formula & space group & system & method & remark & result & experimental value \\
\hline
Pd-Ni-Bi compound Pd$_6$NiBi & P4/mmm & +2% uniaxial strain along [001] & DFT-PBEsol & - & lattice parameter a 3.942 angstrom; cell length c 7.855 angstrom; crystallographic density D$_x$ 12.33 g/cm^3; average nearest-neighbour interatomic distance 2.709 angstrom; shortest Pd–neighbor distance in the first coordination shell 2.683 angstrom; longest Pd–X distance (X = first-shell neighbor) 2.885 angstrom & - \\
Cu$_2$SiSe$_3$ & P2$_1$/c & +0.75% biaxial strain in the (001) plane & DFT-PBEsol & - & lattice parameter a 6.385 angstrom; b-axis length 6.470 angstrom; cell length c 13.32 angstrom; crystallographic density D$_x$ 5.365 g/cm^3; average nearest-neighbour interatomic distance 2.332 angstrom; shortest Si–neighbor distance in the first coordination shell 2.255 angstrom & unstrained Cu2SiSe3 (β, monoclinic, Cc): density = 5.237 g/cm³ (X-ray density) \\
CsSbF4 & C2 & - & DFT (r2SCAN) & doubtful: two programs disagree under PBEsol & lattice parameter a 7.979 angstrom & - \\
V-Mn-Ir-Rh compound VMnIrRh & Pmmm & - & DFT-PBEsol & doubtful & lattice parameter a 3.622 angstrom; b-axis length 3.769 angstrom; cell length c 3.785 angstrom; crystallographic density D$_x$ 12.89 g/cm^3; average nearest-neighbour interatomic distance 2.614 angstrom & - \\
Ni-Sn-Bi compound NiSnBi & R$\bar{3}$m & - & r2SCAN+D3(BJ) & - & lattice parameter a 4.231 angstrom; cell length c 26.37 angstrom; crystallographic density D$_x$ 9.417 g/cm^3; average nearest-neighbour interatomic distance 2.626 angstrom & - \\
Xe & P63/mmc & - & HSE06+D3 & - & lattice parameter a 4.663 angstrom; cell length c 7.626 angstrom; crystallographic density D$_x$ 3.037 g/cm^3; average nearest-neighbour interatomic distance 4.663 angstrom & Xe (P63/mmc): a = 4.34 Å (film, 26 K); Xe (fcc, Fm-3m): density = 3.66 g/cm³ (88 K) \\
ZrTaMo$_2$S$_8$ (zirconium tantalum molybdenum sulfide) & Pmm2 & - & r2SCAN+rVV10 & - & lattice parameter a 3.301 angstrom; b-axis length 12.27 angstrom; cell length c 5.772 angstrom; crystallographic density D$_x$ 5.117 g/cm^3; average nearest-neighbour interatomic distance 2.439 angstrom; shortest Zr–neighbor distance in the first coordination shell 2.506 angstrom & - \\
Nb2MoGe2Si4 & C2 & at 6 GPa & DFT (r2SCAN) & - & lattice parameter a 4.727 angstrom; b-axis length 8.261 angstrom; cell length c 6.557 angstrom; crystallographic density D$_x$ 6.996 g/cm^3; average nearest-neighbour interatomic distance 2.545 angstrom; avg. NN distance at the Nb site (10 neighbors) 2.687 angstrom & - \\
LuCuO$_2$ (lutetium copper oxide) & R$\bar{3}$m & -2.4% uniaxial strain along [1-100] & hybrid DFT (HSE06) & - & lattice parameter a 3.395 angstrom; cell length c 17.28 angstrom; crystallographic density D$_x$ 7.700 g/cm^3; average nearest-neighbour interatomic distance 1.928 angstrom; shortest Cu–neighbor distance in the first coordination shell 1.830 angstrom; longest Cu–X distance (X = first-shell neighbor) 1.830 angstrom & - \\
Ga4AlAs2Sb3 & Imm2 & - & DFT (r2SCAN) & - & lattice parameter a 4.219 angstrom; b-axis length 21.03 angstrom; cell length c 5.951 angstrom; crystallographic density D$_x$ 5.163 g/cm^3; average nearest-neighbour interatomic distance 2.526 angstrom & - \\
InGa7Se7S & P3m1 & at 1.5 GPa & r2SCAN+D3(BJ) & - & lattice parameter a 3.732 angstrom; cell length c 31.36 angstrom; crystallographic density D$_x$ 5.214 g/cm^3; average nearest-neighbour interatomic distance 2.443 angstrom; shortest Ga–neighbor distance in the first coordination shell 2.369 angstrom; longest Ga–X distance (X = first-shell neighbor) 2.589 angstrom & - \\
CaTcF$_6$ (calcium technetium fluoride) & R$\bar{3}$ & - & DFT-PBEsol & - & lattice parameter a 5.882 angstrom; cell length c 14.41 angstrom; crystallographic density D$_x$ 2.908 g/cm^3; average nearest-neighbour interatomic distance 1.965 angstrom; shortest Tc–neighbor distance in the first coordination shell 1.926 angstrom; longest Tc–X distance (X = first-shell neighbor) 1.926 angstrom & - \\